Task: estimate the GGA-PBE result for As₃Cd₃HgRb (Pmm2).
Answer: enthalpy of formation -0.2 eV atom⁻¹

In experiments on bulk AlN (wurtzite, P63mc), the band gap is 6.3 eV (298 K).
Q: What does HSE give for the (10-10) surface of wurtzite AlN (P63mc) (10.8 Å film)?
A: The calculated E_g (direct) is 3.901 eV.

As measured, WSSe (R3m) has an optical gap of 1.84 eV (film, 1 layer, photoluminescence band centre).
Task: estimate the PBE+D3(BJ) result for WSSe (R3m).
Answer: calculated E_gap 0.8 eV

Q: What does GGA-PBEsol give for Hg₂Te₃Zn(010) (Imm2) (13.8 Å thick)?
A: The IP is 5.0 eV.

Task: estimate the rSCAN result for Li4GeS2O2 (Cmcm) (remark: doubtful).
Answer: hole effective mass m_h* harmonically averaged over directions 1.134 mₑ

Q: What does r2SCAN+D3(BJ)-ATM give for a neutral Zr self-interstitial in m-O₂Zr (in the oxygen-rich limit, using a cell of 24 atoms)?
A: The energy of formation is 15.7 eV.

Q: What does GGA-PBEsol give for Cl substituting for O (site 2 of 4) in SiGe3O8 (C2) (6.25% Cl)?
A: The total spin moment per cell is 1 Bohr magnetons and the largest on-site spin moment is 0.218 Bohr magnetons.

Q: What does HSEsol give for Al₂NP (P3m1)?
A: The calculated E_gap is 0.2 eV.

Task: estimate the GGA-PBEsol result for neutral H at an interstitial site in wurtzite CuI (P6₃mc) (36 atoms/cell).
Answer: displacement d_max of the most displaced host atom 0.906 Å

Task: estimate the GGA-PBE result for ilmenite-type LiO₃Ta(112̄0) (R3̄) (5.3 Å thick).
Answer: surface energy per unit area 0.5 J/m2

Q: What does GGA-PBE give for a Zr dopant on a Sc site in Al₃O₆Sc (R3) (substitution level 1/4)?
A: The lattice constant a is 4.979 Å, the lattice parameter c is 13.37 Å, the ⟨d⟩ from the doped site to its 6 NNs is 2.168 Å and the volume change per atom is 0.904 %.

Task: estimate the revPBE result for CoMnPd₂(110) (Pmmm) (6.7 Å thick).
Answer: workfunction 4.5 eV